Task: estimate the r2SCAN result for monoclinic Dy12Ge2Si10O41 in C2/m, #12.
Answer: density 5.83 g/cm³

Task: estimate the r2SCAN result for V5O9 in C2/c.
Answer: mean surface energy of the equilibrium shape 0.89 J/m², share of the equilibrium shape on its main form of face 23 %, flatness of the equilibrium shape 1.22, elongation of the equilibrium shape 1.17, sphericity of the equilibrium shape 0.92 and formation energy of a 5 nm particle -2.515 eV per atom

Q: What does G₀W₀@r²SCAN give for monoclinic RbHfAsS in P2_1/m, #11 (start: r²SCAN)?
A: The least direct gap by G0W0 from r2SCAN is 1.11 eV and the excess of the least direct gap over the band gap by G0W0 from r2SCAN is 0.00 eV.

Task: estimate the r2SCAN result for orthorhombic Gd2Si2O7 in Pnma, #62 (remark: the magnetic order is undecided).
Answer: net magnetic moment 0.00 μB/atom

Q: What does r2SCAN give for a (100) slab of monoclinic W4Ni5Pt3 in P2, #3 (no spin)?
A: The surface energy is 2.43 J/m2.

Task: estimate the r2SCAN result for FeCo8 in P-31m.
Answer: bulk modulus 208 GPa

Q: What does DD-RSH-CAM with spin-orbit coupling give for cubic Cs2AgLaCl6 in Fm-3m, #225?
A: The calculated excess of the least direct gap over the band gap by DD-RSH-CAM is 0.28 eV.

Task: estimate the HSE06+D3 result for Cd4(NO3)F7 in Pcca.
Answer: calculated band gap 3.55 eV

Task: estimate the r²SCAN+rVV10 result for monoclinic Cs2InGaTeS3 in Cm, #8.
Answer: net magnetic moment 0.00 μB/atom

Q: What does LDA give for TiNbB4 in Pmmm?
A: The volume is 8.6 Å³/atom.

As measured, GeS2 (amorphous) has an optical gap of 3.07 eV (298 K, Tauc gap).
Task: estimate the HSE06 result for cubic GeS2 in I2_13, #199.
Answer: calculated band gap 3.73 eV

Q: What does r2SCAN give for a (10-11) slab of rhombohedral NiPt3Al4 in R3, #146 (another cut, no spin)?
A: The surface energy is 1.67 J/m2.

Q: What does r²SCAN+rVV10 give for orthorhombic Sr4InAs3Te in Pbam, #55?
A: The volume is 31.8 Å³/atom.

Q: What does r²SCAN+rVV10 give for (CH4)(S8) in Imm2?
A: The formation energy is -0.08 eV/atom.

Q: What does r²SCAN+U give for tetragonal Li3FeAl2O6 in P4_32_12, #96?
A: The volume is 10.8 Å³/atom.

Task: estimate the PBEsol result for hexagonal Nb2W3Re3N12 in P-62m, #189.
Answer: formation energy -0.58 eV/atom

Task: estimate the r²SCAN+rVV10 result for rhombohedral Rh2Ge3Te3 in R-3, #148.
Answer: Debye mean of the sound speeds 3.22 km/s, highest sound speed in any direction 5.19 km/s, lowest sound speed in any direction 2.73 km/s, acoustic impedance of a polycrystal 37.1 MRayl and least lattice thermal conductivity at 300 K by Cahill's model 0.70 W/(m K)

Measurements on CdSnAs2 (I-42d) find a band gap of 0.26 eV.
Task: estimate the HSE06 result for chalcopyrite CdSnAs2.
Answer: calculated band gap 0.22 eV

Q: What does HSE06 give for rhombohedral ZnIn15O24 in R-3, #148?
A: The calculated least direct gap is 0.64 eV.

Q: What does r2SCAN give for orthorhombic K2La(NO3)5·2H2O in Fdd2, #43?
A: The bulk modulus is 22 GPa.

Task: estimate the r2SCAN result for orthorhombic YCu6Ga6 in Immm, #71.
Answer: bulk modulus 121 GPa

Task: estimate the r²SCAN+rVV10 result for neutral V_Se in tetragonal Ra9Hg2Se9 in I4/mmm, #139.
Answer: change of the net moment by a vacancy 0.00 μB

Task: estimate the HSE06 result for orthorhombic NaCa3SiS3 in Pban, #50.
Answer: calculated least direct gap 1.80 eV

Task: estimate the RPBE result for a (001) slab of tetragonal Mo4SiB4 in P-4m2, #115.
Answer: adsorption energy of O by RPBE -0.05 eV

In the lab, PbO (P4/nmm) shows a formation enthalpy of -217.3 kJ/mol (litharge, 298 K).
Task: estimate the r²SCAN+rVV10 result for litharge (PbO).
Answer: formation energy -1.26 eV/atom

Q: What does HSE06 give for CaAl2Si2-type BaMg2As2 in P-3m1, #164?
A: The calculated least direct gap is 2.16 eV and the calculated band gap with spin-orbit coupling is 1.57 eV.

Q: What does r2SCAN give for a (20-1) slab of monoclinic Zn23PdO24 in C2/m, #12?
A: The surface energy is 0.91 J/m2.

Q: What does HSE06 give for calcite-type GaBO3 in R-3c, #167?
A: The calculated least direct gap is 6.25 eV, the density is 4.98 g/cm³ and the energy above competing phases is -8 meV/atom.

Q: What does r2SCAN give for a (111) slab of monoclinic Zr3WReOsSi3 in Pm, #6?
A: The surface energy is 2.52 J/m2.

Q: What does r2SCAN give for a (101) slab of orthorhombic Ti4WC4N in Cmcm, #63?
A: The surface energy is 3.17 J/m2.

Task: estimate the r2SCAN result for orthorhombic Ge9Sb2 in Pmma, #51.
Answer: net magnetic moment 0.00 μB/atom

Task: estimate the r2SCAN result for tetragonal BaCu4O4 in P4/nbm, #125.
Answer: volume 14.8 Å³/atom